Simulation summary

## hafnium selenide (HfSe) in P6_3/mmc
LDA+SOC results
density of states within about 0.2 eV of the Fermi level: 0.262 states/eV per atom

## CSe2 in P4_2/mnm
r2SCAN+D3(BJ) results
volume: 30.7 Å³ per atom

## rhombohedral LaOF
vdW-DF3-opt2 results
volume: 15.9 Å³ per atom
expt.: volume 15.96 Å³/atom (diffraction)

## Ni5Ag3 intermetallic in Fmmm, -1.2% uniaxial strain along [100]
r²SCAN results
density of states within about 0.2 eV of the Fermi level: 0.862 states/eV per atom
spin polarisation near the Fermi level: -66.92 %
largest spin moment on one atom: 0.663 μB
energy relative to the unstrained cell: 1.045 meV/atom
uniaxial stress, positive in tension: -1.906 GPa

## calcium manganese oxide (CaMnO2) in P4/mmm
r2SCAN-L results
remark: not the ground state
magnetic moment: 0.84 μB per atom

## strontium chromium oxide (SrCr2O5) in P2_1/m
WC results
largest spin moment on one atom: 1.798 μB

## In3AlSb4 in Pmm2
SCAN0 results
remark: doubtful: it includes the strain energy of another functional's geometry
energy relative to the I-42m order: 2.738 meV/atom

## strontium nickel oxide (SrNiO3) in P6_3mc, -0.75% biaxial strain in the (11-20) plane
GGA-PBEsol results
volume: 11.7 Å³ per atom